In2GaAlP3Sb [Cm], -2% biaxial strain in the (001) plane; optB88-vdW (remark: doubtful: the gap is so narrow that the bands may be crossed or inverted); theoretical smallest direct gap: 0.108 eV
KAgZn3O4 [Cm], +2.4% biaxial strain in the (010) plane; HSE; theoretical smallest direct gap: 1.629 eV; energy relative to the unstrained cell: 7.539 meV/atom; mean in-plane stress, positive in tension: 3.549 GPa
Ag3TaSSe3 [R3m], -2.25% biaxial strain in the (0001) plane; DD-RSH-CAM; theoretical smallest direct gap: 3.647 eV
beta-mercury(II) sulfide; HSE; theoretical smallest direct gap: 0.350 eV; vs experimental value: HgS (F-43m): optical gap 0.54 eV (film, absorption edge from transmission and reflection)
CdYAsSe [R3m]; HISS+SOC; theoretical smallest direct gap: 2.551 eV; hole mass (harmonic mean over directions): 1.407 m_e
RbCdTlCl6 [P312]; GW (G0W0 from HSE06); theoretical smallest direct gap: 5.310 eV
BeS [Fm-3m]; HSE; theoretical smallest direct gap: 5.224 eV
Nb2O2IBr3 [P1]; HISS; theoretical smallest direct gap: 2.375 eV
tripotassium phosphide [P63/mmc]; r²SCAN; theoretical smallest direct gap: 0.704 eV
CuAlSTe [I212121]; TPSSh; theoretical smallest direct gap: 1.535 eV
strontium hafnium oxide [R-3]; DFT-LDA; theoretical smallest direct gap: 4.531 eV; vs experimental value: SrHfO3 (Pnma): band gap 6.1 eV (film, spectroscopic ellipsometry)
indium orthovanadate [Cmcm], -0.75% biaxial strain in the (100) plane; DD-r²SCANH; theoretical smallest direct gap: 5.869 eV
Cd2HgSe3 [P-4m2]; DD-RSH-CAM; theoretical smallest direct gap: 1.105 eV
BaInAlTe4 [P4/nbm]; HSE; theoretical smallest direct gap: 1.836 eV
HgZn3S4 [R3m]; HSE; theoretical smallest direct gap: 1.882 eV
GaAl3N4 [Cm], -1.5% biaxial strain in the (001) plane; ωB97X; theoretical smallest direct gap: 10.28 eV; vs experimental value: Al0.75Ga0.25N (alloy, wurtzite, P63mc): band gap 5.25 eV (film, 300 K, deep-UV photoluminescence)
RbMgH2F [P4/mmm]; WC; theoretical smallest direct gap: 3.715 eV
TlAl3P4 [P3m1]; HSE; theoretical smallest direct gap: 1.788 eV; hole mass (harmonic mean over directions): 0.311 m_e; shear modulus (Hill average): 43.58 GPa; Young's modulus (Hill average): 111.0 GPa; elastic constant C11: 144.0 GPa; elastic constant C12: 55.68 GPa
Bi3S3O2 [I4/mmm], +0.8% biaxial strain in the (001) plane; r²SCAN+D4; theoretical smallest direct gap: 0.553 eV
Ba2SeH2 [I4/mmm], +1% biaxial strain in the (100) plane; HISS; theoretical smallest direct gap: 3.207 eV; energy relative to the unstrained cell: 1.322 meV/atom; mean in-plane stress, positive in tension: 0.869 GPa
SiC [Imm2], +1.5% biaxial strain in the (001) plane; GLLB-SC; theoretical smallest direct gap: 1.913 eV; vs experimental value: unstrained SiC (cubic, F-43m): smallest direct gap 6.0 eV (300 K)
chalcopyrite silver selenogallate [I-42d], +1.6% uniaxial strain along [110]; evGW0@r²SCAN; theoretical smallest direct gap: 1.377 eV; vs experimental value: unstrained AgGaSe2 (chalcopyrite, I-42d): band gap 1.8 eV (298 K, direct)
Ga3AsSb2 [P3m1], at 4 GPa; HSE (remark: doubtful); theoretical smallest direct gap: 0.211 eV
RbCsMgBrCl3 [I4mm], +1% biaxial strain in the (001) plane; HSE; theoretical smallest direct gap: 5.796 eV; energy relative to the unstrained cell: 0.807 meV/atom; mean in-plane stress, positive in tension: 0.388 GPa
CaInGeH [P3m1]; HISS; theoretical smallest direct gap: 1.888 eV
lanthanum mononitride [I-43m], on the lattice of LaO; HSE; theoretical smallest direct gap: 1.254 eV
YTlSe2 [P63/mmc]; rev-vdW-DF2; theoretical smallest direct gap: 2.110 eV
Ga2Al2BN5 [R3m]; HSE; theoretical smallest direct gap: 4.113 eV; hole mass (harmonic mean over directions): 0.644 m_e
Ge3Si5 [R3m]; WC; theoretical smallest direct gap: 0.712 eV
Zn4HgTe5 [R3m]; HSE; theoretical smallest direct gap: 1.279 eV; hole mass (harmonic mean over directions): 0.261 m_e
15R-ZnS [R3m], +2.4% uniaxial strain along [11-20]; HSE; theoretical smallest direct gap: 3.344 eV; vs experimental value: unstrained ZnS (zinc blende, F-43m): band gap 3.7 eV
PdS2Cl6 [P-1], at 4 GPa; HSE06+D3; theoretical smallest direct gap: 2.721 eV